When chalcopyrite copper indium disulfide in I-42d is calculated with BEEF-vdW, the ΔEf is -0.5 eV/atom. Experimentally, CuInS2 (I-42d) has a formation enthalpy of -222 kJ/mol (give or take 0.034, from 902 to 1,110 K, by Knudsen-cell mass spectrometry).